Computed values

Mg2 O4 Zr1 (space group No. 74) | HSE06@PBE | theoretical bandgap energy 5.89 eV
ordered Sn₀.₀₆₂₅Si₀.₄₃₇₅Ge₀.₅ (space group No. 115), under 4 GPa pressure | GFN1-xTB (tight binding) | theoretical bandgap energy 0.16 eV
CdZn2O3 (space group R3), at 5 GPa | HSE06@PBE | theoretical bandgap energy 1.82 eV
Br6 Sc1 V1 (space group No. 162), ε_[11̄00] = -1%, uniaxial | optB88-vdW | theoretical bandgap energy 0.00 eV
B2 Mo5 Si1 (space group No. 140), under 5 GPa pressure | DFT-LDA | theoretical bandgap energy 0.00 eV; vs experimental value: B2 Mo5 Si1 (B2 Mo5 Si1 type (T2 phase), I4/mcm) at ambient pressure: band gap = 0 eV (a metal, no gap)
ordered W₀.₅Mo₀.₅S₂, free-standing 2D crystal, in-plane uniaxial ε = +0.75%, ⊥ shortest lattice translation | HSE06 hybrid DFT | theoretical bandgap energy 2.16 eV
CuAu-ordered Ga₀.₅Al₀.₅N (space group No. 115) | GGA-PBEsol | theoretical bandgap energy 2.69 eV
O8 V1 W3 (space group No. 12) | PW91 | theoretical bandgap energy 0.00 eV
In2 N5 Sc2 Y1 (space group No. 160), (0001) plane strained biaxially by +2%, remaining dimensions unchanged | DFT-LDA | theoretical bandgap energy 1.20 eV
ordered AlP₀.₃₇₅As₀.₆₂₅ (space group No. 8), Cm configuration, 46% heteroatomic pairs | HSE06@PBE | theoretical bandgap energy 2.09 eV
Li2NbBiO6 (space group R3), -2.4% uniaxial strain along [1-100] | HSE06@PBE | theoretical bandgap energy 2.92 eV
ZnMn2Se4 (space group Fd-3m) | GGA-PBE | theoretical bandgap energy 0.00 eV
Hf2 O8 Ti1 Zr1 (space group No. 115) | mBJ | theoretical bandgap energy 3.39 eV
TlGeI3 (space group R3m) | HSE06@PBE | theoretical bandgap energy 1.30 eV
portlandite CaH₂O₂ | HSE06 hybrid DFT | theoretical bandgap energy 5.94 eV
WMoS2Se2 (space group P-6m2) | PBE+D3(BJ) | theoretical bandgap energy 0.83 eV; vs experimental value: WMoS2Se2 (alloy, P63/mmc): optical gap = 1.74 eV (nanostructure, UV-Vis absorbance)
ordered W₀.₅Mo₀.₅N (space group No. 51) | GGA-PBEsol | theoretical bandgap energy 0.00 eV
Co1 In9 K1 Ni1 (space group No. 187), (101̄0)-plane biaxial strain: -1.2% | GGA-PBEsol | theoretical bandgap energy 0.00 eV
ordered W₀.₅Mo₀.₅Te₂ (space group No. 8) | GW (G₀W₀@PBE) | theoretical bandgap energy 1.02 eV
ScFeCl6, sheet, +1% biaxial strain in its plane | HSE06 hybrid DFT | theoretical bandgap energy 3.14 eV
ordered Cd₀.₅Zn₀.₅S (space group No. 160) | HSE06+D3(BJ) | theoretical bandgap energy 2.36 eV
Cd2SnZnO4 (space group Amm2), at 6 GPa | HSE06@PBE | theoretical bandgap energy 0.82 eV
Mn1 S1 (space group No. 36), ε_[001] = +1%, uniaxial | r²SCAN+rVV10 | theoretical bandgap energy 2.06 eV
B2 Ca1 I8 (space group No. 164) | HSE06@PBE | theoretical bandgap energy 2.27 eV